First-principles data

Sr3Ga3Ge2SbO14 [P321] | r2SCAN+D3(BJ) | V/N: 13.4 A^3/atom
SrRuTeO6 [P312], -1.6% uniaxial strain along [0001] | LDA | net spin moment: 0.22 μ_B/atom
Sr2Mn3As2O2 [I-4m2], with the lattice vectors of Ba2Mn3As2O2 | PBEsol+U | net spin moment: 0.55 μ_B/atom
Ti4BN3 [Pm-3m] | PET-OMAD-S (machine-learned potential) | longitudinal wave velocity of the polycrystalline aggregate: 9.443 km s⁻¹ | transverse sound velocity v_t of the polycrystalline aggregate: 5.639 km s⁻¹ | Debye temperature from elastic wave velocities: 872.5 K
ordered Zn0.25Mg0.75 [P-6m2] | HSE06 | formation energy from the elements: 0.00 eV/atom
sodium tetraiodoaluminate [I-4] | vdW-DF-cx (remark: doubtful) | effective mass of electrons: 0.57 m_e
Mo2CoB2 [Immm] | HSE06 | theoretical energy gap: 0.00 eV
RhBr3 [C2/m], at 4 GPa | rVV10 | theoretical energy gap: 0.92 eV
W3NbC2N2 [Pmm2] | LDA | theoretical energy gap: 0.00 eV
ordered Sc3Cu2Al0.5In0.5 [I4/mmm] | PET-OMat-S (machine-learned potential) (remark: without LO-TO splitting) | ω_max(Γ): 265 cm⁻¹
Sc2Se3 [Pnma] | LDA (remark: doubtful: it includes the strain energy of another functional's geometry) | formation energy from the elements: -1.68 eV/atom
half-Heusler ZrPdSn, +1% isotropic strain within the (111) plane | LDA (remark: doubtful: the run may have ended in a false, metastable or unconverged electronic or spin state) | theoretical energy gap: 0.00 eV
MgMoN2 [P6_3/mmc], uniaxial strain ε = +2% along [0001] | HSE06 | theoretical energy gap: 1.48 eV
LiSbTe2 [P4mm] | PBEsol | V/N: 28.0 A^3/atom
Co2SiGe3 [Pn-3m] | PET-OMAD-S (machine-learned potential) | V/N: 13.9 A^3/atom
CsBrF2 [Pnnm] | PBEsol | softest optical mode frequency at q = 0 (negative if unstable): 24.99 cm⁻¹ | ⟨ε_∞⟩: 2.380 | direction-averaged n(0): 1.543
Ba2MgH6 [P-3m1] | PBEsol (remark: without LO-TO splitting) | ω_max(Γ): 1202 cm⁻¹
HfPtS4 [P-3m1], +2% isotropic strain within the (0001) plane | HSE06+D3 (remark: without LO-TO splitting) | ω_max(Γ): 346 cm⁻¹
barium antimonate [P4/mmm] | MACE-MPA-0 (machine-learned potential) | V/N: 14.7 A^3/atom [measured: BaSb2O6 (P-31m): volume 15.59 Å³/atom (294 K, diffraction)]
CuInAlGa3O8 [R3m] | MACE-MPA-0 (machine-learned potential) | bulk modulus: 156 GPa
Sc2PdPtZn [Cm] | PBEsol | V/N: 17.6 A^3/atom
scheelite-type CaMoO4 [I41/a] | SCAN | theoretical energy gap: 3.75 eV [measured: band gap 3.79 eV (tetragonal scheelite, powder, UV-vis diffuse reflectance)]
Cu4TiSe4 [I-42m] | PET-OMat-S (machine-learned potential) | elastic modulus C44: 24.22 GPa | ν_VRH: 0.326 | longitudinal wave velocity of the polycrystalline aggregate: 3.995 km s⁻¹ | transverse sound velocity v_t of the polycrystalline aggregate: 2.032 km s⁻¹ | Debye temperature from elastic wave velocities: 248.9 K
ZrTi2SnS8 [P2/m], (001) biaxial strain, ε_∥ = +1.5%, ε_⊥ = 0 | HSE12s | theoretical E_g^dir: 1.313 eV